DFT results

SrSe (space group #160) by PBE0 → calculated direct band gap 4.113 eV [experiment: SrSe (NaCl structure, Fm-3m): smallest direct gap = 4.47 eV (2 K, at X)]
WZ AlAs, [0001] axis strained uniaxially by -2.4% by WC+SOC → calculated direct band gap 1.367 eV [experiment: unstrained AlAs (zinc blende, F-43m): smallest direct gap = 3.03 eV (300 K)]
InScB2N4 (space group #121) by HSE06 → calculated direct band gap 3.513 eV
half-Heusler LiMgSb (space group F-43m), on the lattice of LiMgBi by GW (G0W0 from PBE) → calculated direct band gap 2.269 eV
SrCaNCl (space group P-6m2) by HSE12s → calculated direct band gap 3.368 eV
ilmenite-type NaNbO3 by HSE06 → calculated direct band gap 5.666 eV [experiment: NaNbO3 (Pbcm): smallest direct gap = 4.45 eV (295 K, spectroscopic ellipsometry)]
Li3NbO4 (space group #139) by LDA → calculated direct band gap 1.121 eV
Ca6ZrS8 (space group #225) by LDA → calculated direct band gap 1.785 eV
4H-SiC (space group #186), +1% biaxial strain in (10-10), no Poisson relaxation by GGA-PBEsol → calculated direct band gap 3.186 eV [experiment: unstrained SiC (3C, F-43m): smallest direct gap = 6.0 eV (298 K)]
InGa2As3 (space group #186) by HSE06 → calculated direct band gap 0.656 eV
Sn5S2Se2Te (space group #160), biaxial ε∥ = +1.2%, (10-10) plane by GW (G0W0 from r2SCAN) → calculated direct band gap 0.250 eV
Al3NAs2 (space group I-4m2), -0.75% uniaxial strain along [110] by r²SCAN → calculated direct band gap 0.604 eV